When GaAlB2N4 (R3m, #160) is calculated with AM05, the directionally averaged hole effective mass (harmonic mean) is 0.645 m_e.

We ran SG4 on Mg4IrNiIn2 (P-6m2, #187) and found that its N(E) within ~0.2 eV of EF is 0.542 states/eV per atom.

When HfNiAg (I4mm, #107) is calculated with PET-OMat-S (machine-learned potential), the K0 is 132 GPa.

When CrB-type ScSi (Cmcm) (at 7.5 GPa) is calculated with r2SCAN meta-GGA, the lowest optical-branch frequency at the BZ center (negative for an imaginary mode) is 205.8 cm⁻¹.

When CaMnCr4Se8 (F-43m, #216) (-1% axial strain in the [111] direction) is calculated with PET-OMat-S (machine-learned potential) (remark: without LO-TO splitting), the top zone-centre optical mode is 272 cm⁻¹.

When Ag2CdZrS4 (I-42m, #121) (under biaxial strain of -1.5% in the (100) plane) is calculated with r2SCAN meta-GGA (remark: without LO-TO splitting), the top zone-centre optical mode is 363 cm⁻¹.

When Sc2Se3 (R-3c) is calculated with PET-OMAD-S (machine-learned potential), the average volume per atom is 23.6 Å^3/atom.

When BaZnO2 (Cmcm, #63) (+3% (010) biaxial strain, out-of-plane dimension fixed) is calculated with HSE06 hybrid DFT, the computed band gap Eg is 3.57 eV.

When chalcopyrite CuInSe2 (I-42d, #122) (+0.8% axial strain in the [110] direction) is calculated with r2SCAN meta-GGA, the average volume per atom is 24.6 Å^3/atom. As measured, unstrained CuInSe2 (I-42d) has a volume of 24.30 Å³/atom (293 K, diffraction).

When BaPd (R-3m, #166) is calculated with LAK, the E_form is -0.51 eV atom⁻¹.

We ran N12 on BiRhF6 (R-3) and found that its me* is 1.12 m_e.

We ran r2SCAN+rVV10 on 1T-HfS2 (P-3m1) (+2% uniaxial strain along [1-100]) and found that its strain energy is 3.882 meV per atom and its uniaxial stress (tension positive) is 2.823 GPa.

When Mg3IrAu2 (P4/mmm) is calculated with DFT (PBEsol), the electron-phonon resistivity at 300 K is 7.6 micro-ohm cm.

We ran MACE-MPA-0 (machine-learned potential) on TiS (P63/mmc) and found that its average volume per atom is 14.8 Å^3/atom. Experiment gives it a volume of 15.18 Å³/atom (diffraction).

We ran DFT (PBEsol) on Al2TeSe4 (I4/m, #87) (-1% axial strain in the [110] direction) (remark: without LO-TO splitting) and found that its top zone-centre optical mode is 402 cm⁻¹.

When ScGeIO6 (P312) is calculated with MS1, the directionally averaged hole effective mass (harmonic mean) is 0.578 m_e.

When Ti2VMo2 (R-3m, #166) is calculated with r2SCAN meta-GGA, the average volume per atom is 15.4 Å^3/atom.

We ran N12 on MgCN2 (Pnma) and found that its total-energy difference E − E_P63/mmc is 36.95 meV per atom.

When Sc2IrCu (Fm-3m) is calculated with DFT (PBEsol), the K0 is 138 GPa.

When Al3P2Sb (I-4m2) is calculated with PET-OMat-S (machine-learned potential), the average volume per atom is 23.7 Å^3/atom.

We ran HSE06 hybrid DFT on rutile SnO2 (P42/mnm) (+3% biaxial strain in the (100) plane) (remark: without LO-TO splitting) and found that its top zone-centre optical mode is 750 cm⁻¹. As measured, unstrained SnO2 (P42/mnm) has a highest zone-centre phonon of 781 cm⁻¹ (Raman).

When WMoNiAl (F-43m) (on the lattice of TaMoNiAl) is calculated with HSE06 hybrid DFT, the magnetic moment per atom is 0.25 μB/atom.

We ran DFT (PBEsol) on YIrInGa4 (P4/mmm, #123) and found that its N(E) within ~0.2 eV of EF is 0.284 states/eV per atom, its shear modulus (VRH average) is 48.22 GPa, its Young's modulus E in the Hill approximation is 124.7 GPa, its second-order elastic constant C11 is 177.8 GPa, its second-order elastic constant C12 is 52.98 GPa and its second-order elastic constant C13 is 67.56 GPa.

When Ba5SrS2Se4 (C2/m, #12) is calculated with r2SCAN+D3(BJ)+SOC, the formation energy referenced to the Immm phases of Ba3SSe2 and Sr3SSe2 is 9.710 meV per atom.

When Al2Ni3As (R-3m) is calculated with r2SCAN meta-GGA, the crystal density is 6.730 g/cm³, the mean NN distance is 2.410 Å, the a is 4.921 Å, the unit-cell parameter c is 10.76 Å and the average distance from the Al site to its 16 nearest neighbors is 2.816 Å.

When WCoIr (Imm2, #44) is calculated with WC, the magnetic moment per atom is 0.30 μB/atom.

We ran r2SCAN meta-GGA on Ca2MgSbBi (Cmc2_1, #36) and found that its directionally averaged hole effective mass (harmonic mean) is 0.224 m_e.

We ran HSE06 hybrid DFT on Na2SnZrSe2S2 (P2/m, #10) and found that its formation energy referenced to the P2/m phases of Na2SnZrSe4 and Na2SnZrS4 is 12.60 meV per atom.

When La2AgGa3 (P3m1, #156) (external pressure of 1.5 GPa) is calculated with r2SCAN meta-GGA, the average volume per atom is 23.5 Å^3/atom.

When WZ InP is calculated with DFT (PBEsol), the average volume per atom is 25.3 Å^3/atom. Measurements on InP (F-43m) find a volume of 25.27 Å³/atom (diffraction).

We ran HSE06 hybrid DFT on Ga2AlAs3 (I-4m2, #119) (under biaxial strain of +1% in the (001) plane) and found that its computed band gap Eg is 1.60 eV.

When ZrNiCuAl (F-43m) is calculated with MACE-MPA-0 (machine-learned potential), the shear modulus (VRH average) is 49.70 GPa, the Young's modulus E in the Hill approximation is 133.7 GPa, the second-order elastic constant C11 is 189.8 GPa, the second-order elastic constant C12 is 120.6 GPa, the second-order elastic constant C44 is 63.37 GPa and the νH is 0.345.